DFT results

Crystal & Space group & Case & lab value & Method & Remark & Result \\
\hline
V6MnCo & P4/mmm & - & - & r2SCAN & - & electronic DOS in a window of about ±0.4 eV centered on the Fermi energy 0.830 states/eV per atom \\
tetragonal Au2AgIn & I-4m2 & (100) slab, 6.1 Å thick film & - & r2SCAN & - & average nearest-neighbor distance ⟨dNN⟩ 2.864 angstrom; film thickness t from the outermost nuclear positions 4.567 angstrom; smallest interatomic separation 2.806 angstrom \\
orthorhombic silver aluminate & - & - & band gap = 2.95 eV (powder) & RS-DDH & - & computed widest DOS gap near the Fermi level EF 3.200 eV; computed HOMO-LUMO energy gap ΔEHL 3.200 eV \\
orthorhombic SnHfS3 & Pnma & - & - & CAM-B3LYP & - & computed VBM–CBM gap 4.71 eV \\
monoclinic InAlSeS & Cm & - & - & LDA & - & electronic DOS in a window of about ±0.4 eV centered on the Fermi energy 0.095 states/eV per atom \\
Pb2SSe & I41/amd & (110) surface, 6.4 Å film & bulk PbS0.5Se0.5 (alloy, Fm-3m): band gap = 0.33 eV (300 K) & HISS+SOC & - & computed VBM–CBM gap 0.00 eV \\
monoclinic In2Al2BAs3P2 & Cm & - & - & HSE06 & - & volume 21.6 A^3/atom \\
Rh2Pt & I4/mmm & (100) surface, 5.4 Å film & - & WC & doubtful: it includes the strain energy of another functional's geometry & surface formation energy 2.81 J/m2 \\
γ-Nb4N3 & I4/mmm & Mg substituting for Nb (5-fold site), 12.5% Mg & - & HSE06 & - & electronic DOS in a window of about ±0.4 eV centered on the Fermi energy 0.265 states/eV per atom \\
In6GaBi & P4/mmm & Cd substituting for In (next to 4 Ga and 8 In), 1 in 24 & - & r2SCAN & - & electronic DOS in a window of about ±0.4 eV centered on the Fermi energy 0.418 states/eV per atom \\
InGeS3 & - & Cd_In center in a sheet, 1 of 8 replaced & - & r2SCAN+D3(BJ)-ATM & - & E_vac − EF 6.52 eV \\
Pt3PdS8 & R-3m & - & - & PET-MAD-S 1.6+D3(BJ) (machine-learned potential) & - & compression modulus 59 GPa \\
CrB-type manganese monoboride & - & - & saturation moment per atom = 0.77 μB (10 K, vibrating-sample magnetometry) & r2SCAN & - & magnetic moment 1.04 μB per atom \\
L21 TiCo2Si & - & (110) slab, 8.0 Å thick film & - & PBEsol & - & computed VBM–CBM gap 0.00 eV \\
monoclinic Tl2HgBr4 & C2/m & (001) slab, 7.7 Å thick film & - & AM05 & - & surface formation energy 0.07 J/m2 \\
LaPd4Al & Cmmm & neutral La vacancy, 36-atom cell, from the pure elements & - & PET-MAD-S 1.6 (machine-learned potential) & - & E_form 4.67 eV \\
orthorhombic MnCo3B2 & Fmm2 & (110) slab, 7.2 Å thick film & - & HSE06 & - & electronic DOS in a window of about ±0.2 eV centered on the Fermi energy 0.102 states/eV per atom; spin polarisation in the vicinity of the Fermi level 70.07 %; maximum site-projected spin moment 3.841 μB \\
monoclinic Cs4HClBr2 & P2/m & S_Br center (site 2 of 2), 1 of 8 replaced & - & PET-OMat-S+D3(BJ) (machine-learned potential) & - & ΔE_sub 2.50 eV \\
rhombohedral HfSn2S3Se3 & R3 & nanosheet, 1 layer thick & - & HSE06+D3 & - & cleavage energy Ecl 0.21 J/m2 \\
pyrite-type FeTe2 & Pa-3 & (001) surface, 15.4 Å film & - & LDA & - & ionization potential 4.86 eV \\
tetragonal MgRh2Al & P4/mmm & (110) slab, 4.2 Å thick film & - & PBEsol & - & surface formation energy 2.08 J/m2 \\
trigonal Hf3TaS7Se & P3m1 & Br_S center (site 4 of 7), 1 of 28 replaced & - & optB88-vdW & doubtful: the average over energy may be far from the value at the Fermi level itself, and can even change the other way & electronic DOS in a window of about ±0.4 eV centered on the Fermi energy 0.172 states/eV per atom \\
trigonal Ni6PtGe4 & P3m1 & In_Ge center (site 1 of 4), 1 of 12 replaced & - & r2SCAN & - & ΔE_sub -0.08 eV \\
orthorhombic Pd4Cu5 & Immm & - & - & HSE06 & doubtful: it includes the strain energy of another functional's geometry & ΔHf -0.16 eV atom⁻¹ \\
MgYAl4 & P-3m1 & (10-10) surface, 14.3 Å film & - & r2SCAN+rVV10+SOC & - & E_vac − EF 3.52 eV \\
orthorhombic Pd5Si & Cmcm & neutral Vac_Pd center (next to 10 Pd and 3 Si), 36-atom cell, Pd-rich growth conditions & - & PBEsol & - & E_form 1.62 eV \\
hexagonal GdNiAl & P-62m & - & - & r2SCAN & - & magnetic moment 2.47 μB per atom \\
monoclinic CdHg2SeTe2 & Cm & neutral Vac_Se center, 36-atom supercell & - & HSE06 & - & computed widest DOS gap near the Fermi level EF 1.157 eV; computed HOMO-LUMO energy gap ΔEHL 1.157 eV \\
monoclinic Sr4RhAg2 & C2/m & (110) slab, 4.4 Å thick film & - & r2SCAN & - & electronic DOS in a window of about ±0.2 eV centered on the Fermi energy 0.524 states/eV per atom \\
Ta3W2N5 & P-6m2 & - & - & vdW-DF & - & electronic DOS in a window of about ±0.4 eV centered on the Fermi energy 0.369 states/eV per atom \\
trigonal magnesium iodide & P3m1 & nanosheet, 1 layer thick & - & HSEsol & - & ionization potential 7.09 eV \\
hexagonal TiNbSi & P-62m & - & - & PBEsol & without LO-TO splitting & top zone-centre optical mode 488 cm^-1 \\